First-principles data

[rev-vdW-DF2] TiWN2 (space group P-6m2) (remark: doubtful: the average over energy may be far from the value at the Fermi level itself, and can even change the other way): average DOS within approximately ±0.2 eV of the Fermi level = 0.460 states/eV per atom
[SCAN] Fe2AlB2 MAB phase: average DOS within approximately ±0.2 eV of the Fermi level = 0.189 states/eV per atom, degree of spin polarisation around E_F = 27.07 %, highest spin moment of any atom = 1.547 μB; vs experiment: ordered moment 1 μB (orthorhombic AlFe2B2 type, powder, for Fe, magnetometry)
[LDA] C40 VSi2 (space group P6422), -4.5% uniaxial strain along [11-20], other dimensions held: average DOS within approximately ±0.2 eV of the Fermi level = 0.576 states/eV per atom
[LDA] molybdenum nitride MoN (space group P-62m, No. 189), constrained to the TaN lattice: average DOS within approximately ±0.2 eV of the Fermi level = 1.003 states/eV per atom
[r²SCAN] neodymium copper oxide Nd2CuO4 (space group I4/mmm, No. 139): average DOS within approximately ±0.2 eV of the Fermi level = 1.246 states/eV per atom, degree of spin polarisation around E_F = 93.50 %, highest spin moment of any atom = 2.824 μB; vs experiment: ordered moment 1.3 μB (for Nd, 0.4 K, neutron diffraction)
[BLYP] ordered Rb0.5Li0.5Au (space group P4/mmm, No. 123), 8 GPa: average DOS within approximately ±0.2 eV of the Fermi level = 0.195 states/eV per atom
[WC] Ni2PdIn3 (space group Cmmm), at 6 GPa: average DOS within approximately ±0.2 eV of the Fermi level = 0.478 states/eV per atom
[r²SCAN] Ga2SbBr (space group R-3m, No. 166): average DOS within approximately ±0.2 eV of the Fermi level = 0.426 states/eV per atom, mean magnitude of the group velocity on the Fermi surface = 6.420 10⁵ m/s
[PBE] intermetallic NiZnAl2 (space group P21/m, No. 11), -1% (010) biaxial strain: average DOS within approximately ±0.2 eV of the Fermi level = 0.315 states/eV per atom, strain energy = 1.538 meV/atom, average in-plane stress (σ_xx + σ_yy)/2 (tensile > 0) = -1.787 GPa
[LDA] GeZnO2 (space group P-4m2, No. 115), constrained to the CdZnO2 lattice (remark: doubtful): average DOS within approximately ±0.2 eV of the Fermi level = 0.021 states/eV per atom
[WC] titanium rhenium germanide TiReGe (space group P-62m, No. 189): average DOS within approximately ±0.2 eV of the Fermi level = 0.237 states/eV per atom
[LDA] alpha-Fe: average DOS within approximately ±0.2 eV of the Fermi level = 0.961 states/eV per atom, mean magnitude of the group velocity on the Fermi surface = 4.215 10⁵ m/s, degree of spin polarisation around E_F = 41.43 %, highest spin moment of any atom = 2.075 μB; vs experiment: ordered moment 2.2 μB (for Fe, by neutron scattering)